First-principles data

AuAgBr2 in R3m was studied in GGA-PBEsol, where its ρ equals 6.790 g cm⁻³, its unit-cell parameter a equals 4.396 Å and its ⟨d⟩ from the Br site to its 4 NNs equals 2.655 Å.
F12Ni3Rb2Ti in R-3m, no. 166 was studied in r2SCAN meta-GGA, where its highest spin magnetic moment among all atomic sites equals 1.760 Bohr magnetons.
Within PBE0@PBE, C2PbSi in R3m, no. 160 is found to have a calculated Eg of 2.0 eV.
Within GGA-PBEsol, Ti3W4 in I4mm, no. 107 is found to have a ρ of 12.98 g cm⁻³, an average nearest-neighbor distance ⟨dNN⟩ of 2.647 Å, a unit-cell parameter a of 2.647 Å, a lattice parameter c of 32.09 Å and a ⟨d⟩ from the Ti site to its 12 NNs of 2.858 Å.
Within LAK, PtSnTe4 in P2/m, no. 10 (ε_[010] = -2.4%, uniaxial) is found to have a N(E) within ~0.2 eV of EF of 0.305 states/eV per atom.
Within PET-OMAD-S+D3(BJ) (machine-learned potential), Sb2Se3 in Pnma, no. 62 is found to have an E_f of -0.3 eV per atom. Measurements on Sb2Se3 (Pnma) find a formation enthalpy of -127.7 kJ/mol (298 K).
ZrTiSi2 in Pmn21 (-1.5% biaxial strain in the (001) plane) was studied in GGA-PBE, where its volume equals 16 Å3/atom.
Within PBE+D3(BJ), LaLuTe6 in Amm2, no. 38 (ε_[100] = +1.2%, uniaxial) is found to have a N(E) within ~0.2 eV of EF of 0.251 states/eV per atom, an energy relative to the unstrained structure of 0.506 meV per atom and a uniaxial normal stress (compression negative) of 0.490 GPa.
FeO3Y in P6_3/mmc, no. 194 ((0001) in-plane biaxial strain of +1.5%) was studied in DFT-LDA (remark: not the ground state; doubtful), where its volume equals 12 Å3/atom. In experiments on unstrained FeO3Y (Pnma), the volume is 11.19 Å³/atom (diffraction).
Within DFT-LDA, S4Se2Sn3 in P3m1, no. 156 is found to have an E_f of -0.4 eV per atom.
Within PBE+D2, a sheet of GeSb2SeTe3 (+2% biaxial strain in its plane) (remark: doubtful) is found to have an EA of 4.1 eV.
cubic perovskite O3PbTi (under 4 GPa pressure) was studied in GGA-PBE, where its lowest zone-centre optic mode frequency (negative when imaginary) equals -160.0 cm-1.